Ti2RhGa (Pmmm) by DFT-PBE → D(E) averaged from about 0.2 eV below to about 0.2 eV above EF 1.002 states/eV per atom, mean carrier speed at the Fermi energy 2.879 10⁵ m/s
Cl₃Cs₂I₃Sn₂ (#115) by DFT-PBE (remark: doubtful: the gap is so narrow that the bands may be inverted) → harmonic mean of the directional hole effective masses 0.036 m₀
fcc ruthenium by DFT-PBEsol → D(E) averaged from about 0.2 eV below to about 0.2 eV above EF 1.012 states/eV per atom
Ge₂NbReSi₂ (#8), +0.5% biaxial strain in the (001) plane by DFT-PBE → D(E) averaged from about 0.2 eV below to about 0.2 eV above EF 0.242 states/eV per atom
MgSiO₃ (magnesium metasilicate) (#12) by revPBE+D3(BJ) → effective mass of electrons 0.43 m₀
CaO₆PbTi₂ (#25) by DFT-PBEsol → mean atomic volume 13 Å³/atom
CoPt (#221) by DFT-PBE (remark: doubtful) → mean carrier speed at the Fermi energy 2.404 10⁵ m/s
C₄FeLu₂ (#72) by DFT-PBE → E_form -0.3 eV atom⁻¹
CuBr (Fm-3m) by DFT (LDA) → mean atomic volume 18 Å³/atom; vs observed: CuBr (F-43m): volume = 23.03 Å³/atom (diffraction)
CoMo₃Zr₂ (#194) by DFT-PBE → mean atomic volume 17 Å³/atom
PtSSe, sheet, -1% biaxial strain in its plane by DFT-PBEsol (remark: doubtful) → ionisation energy 6.3 eV
Pb2SSe (P21/m), +2.4% uniaxial strain along [001] by DFT-PBE → mean atomic volume 29 Å³/atom
ordered W₀.₅Mo₀.₅Se₂ (#187), -2.25% uniaxial strain along [0001], other dimensions held by GFN1-xTB (tight binding) → frequency of the lowest Γ-point optical mode (negative values denote imaginary frequencies) 25.83 cm-1
CsLu₂RbSe₄ (#2), P-1 order by SevenNet-l3i5 (machine-learned potential) → B0 35 GPa
InCu7O4 (C2/m) by MACE-MPA-0+D3(BJ) (machine-learned potential) → frequency of the lowest Γ-point optical mode (negative values denote imaginary frequencies) 25.05 cm-1
Ba2ZrSnO6 (P4/mmm) by DFT-PBEsol (remark: doubtful) → harmonic mean of the directional hole effective masses 1.206 m₀
V3Pb4O13Se (R3m) by PBE+U → mean atomic volume 13 Å³/atom
NbO₈Ti₂W (#44), +1% uniaxial strain along [010] by PET-MAD-S 1.6 (machine-learned potential) → mean atomic volume 11 Å³/atom
O₆SnSr₂Ti (#225), +2.4% uniaxial strain along [110] by PET-OMAD-S+D3(BJ) (machine-learned potential) → energy difference ΔE with respect to the unstrained lattice 5.350 meV atom⁻¹, σ (uniaxial, tension positive) 5.757 GPa
HfSi₄TaZr₂ (#47), at 4.5 GPa by DFT-PBEsol → mean atomic volume 16 Å³/atom
SiO2 (P6222), +1% uniaxial strain along [0001] by DFT-PBEsol → energy difference ΔE with respect to the unstrained lattice 0.415 meV atom⁻¹, σ (uniaxial, tension positive) 1.002 GPa
In₅SbSe₉, free-standing 2D crystal, on the lattice of Bi5SbSe9 by LAK → electron affinity χ 4.9 eV
AlCu (#221) by DFT-PBE → ρ_calc 5.596 g/cm3, average nearest-neighbor distance 2.594 Å, length of lattice vector a 2.995 Å, average nearest-neighbor distance at the 8-coordinate Cu site 2.594 Å; vs observed: AlCu (η, C2/m): density = 5.31 g/cm³
CrN₂Nb (#156) by PET-OMat-S (machine-learned potential) (remark: without LO-TO splitting) → highest phonon wavenumber at q = 0 (without LO–TO splitting) 557 cm-1
KLi4NbO5 (P-1), +1.5% biaxial strain in the (001) plane by DFT-PBEsol → length of lattice vector a 5.848 Å, b-axis length 5.979 Å, cell parameter along the c axis 8.112 Å, ρ_calc 3.281 g/cm3, average nearest-neighbor distance 1.997 Å, shortest bond length from Li to its first coordination sphere 1.913 Å; vs observed: KLi4NbO5 (P-1): a = 8.169, b = 5.922, c = 5.897 Å (single crystal, X-ray diffraction, on the paper's own axes)
K2PtF6 (P-3m1) by DFT-PBE → computed bandgap 2.5 eV
Sb₈Te₉ (#166), -1% uniaxial strain along [11-20] by PBE+D3(BJ) → cell parameter along the c axis 100.8 Å, ρ_calc 6.644 g/cm3, average nearest-neighbor distance 3.015 Å, shortest bond length from Te to its first coordination sphere 2.995 Å, first-shell Te bond distance (max.) 3.158 Å, strain averaged over the two transverse directions 0.344 %; vs observed: unstrained Sb8Te9 (R-3m): a = 4.274, c = 102.69 Å (293 K, diffraction)
AuBaLaSi₃ (#38) by DFT (LDA) → computed bandgap 0.0 eV
TiSiO₄ (titanium orthosilicate) (#216) by rSCAN (remark: doubtful) → harmonic mean of the directional hole effective masses 1.657 m₀
CdPb₂Sn₃Te₆ (#123) by DFT-PBEsol → length of lattice vector a 4.450 Å, cell parameter along the c axis 18.81 Å, ρ_calc 7.351 g/cm3, average nearest-neighbor distance 3.084 Å, shortest bond length from Sn to its first coordination sphere 3.062 Å, first-shell Sn bond distance (max.) 3.182 Å
GeSi₅ (#51) by DFT-PBEsol (remark: doubtful) → effective mass of electrons 0.26 m₀
hexagonal LiO (P63/mmc), -0.5% uniaxial strain along [11-20] by DFT-r2SCAN (remark: doubtful) → harmonic mean of the directional hole effective masses 2.684 m₀